DFT results

trigonal Ag<sub>2</sub>AuI<sub>3</sub> (P-3m1) by PET-OMat-S (machine-learned potential) (remark: without LO-TO splitting) → highest Γ-point phonon frequency 104 cm^-1
cubic indium phosphide (F-43m), +1.2% biaxial strain in the (001) plane by Vashishta (force field) (remark: without LO-TO splitting) → highest Γ-point phonon frequency 312 cm^-1; vs measured: unstrained InP (zinc blende, F-43m): highest zone-centre phonon = 302 cm⁻¹ (confocal micro-Raman)
w-boron nitride (P6<sub>3</sub>mc) by LDA (remark: without LO-TO splitting) → highest Γ-point phonon frequency 1135 cm^-1; vs measured: BN (hexagonal, AA' stacking, P63/mmc): highest zone-centre phonon = 1367 cm⁻¹ (infrared spectroscopy)
inverse Heusler Mn<sub>2</sub>CoAl, +2.4% biaxial strain in the (001) plane, other dimensions held by MACE-MPA-0 (machine-learned potential) (remark: without LO-TO splitting) → highest Γ-point phonon frequency 256 cm^-1
rhombohedral InGaPSb (R3m), +0.75% biaxial strain in the (0001) plane by GGA-PBEsol (remark: without LO-TO splitting) → highest Γ-point phonon frequency 328 cm^-1
spinel MgIn2O4 (Fd-3m) by MACE-MPA-0 (machine-learned potential) (remark: without LO-TO splitting) → highest Γ-point phonon frequency 566 cm^-1
tetragonal yttrium oxychloride, +1.12% shear strain between [001] and [100] by LDA (remark: without LO-TO splitting) → highest Γ-point phonon frequency 536 cm^-1
rock-salt ZrN (Fm-3m) by LDA (remark: without LO-TO splitting) → highest Γ-point phonon frequency 507 cm^-1
Zr2CN (P4/mmm) by GGA-PBEsol (remark: without LO-TO splitting) → highest Γ-point phonon frequency 521 cm^-1
B2 TiRu (Pm-3m) by PET-MAD-S 1.6 (machine-learned potential) (remark: without LO-TO splitting) → highest Γ-point phonon frequency 218 cm^-1
trigonal HfZrSe<sub>4</sub> (P-3m1), +2% biaxial strain in the (0001) plane, other dimensions held by PET-OMAD-S+D3(BJ) (machine-learned potential) (remark: without LO-TO splitting) → highest Γ-point phonon frequency 260 cm^-1
trigonal diniobium carbide (P-3m1), +1% biaxial strain in the (0001) plane, other dimensions held by MACE-MPA-0 (machine-learned potential) (remark: without LO-TO splitting) → highest Γ-point phonon frequency 525 cm^-1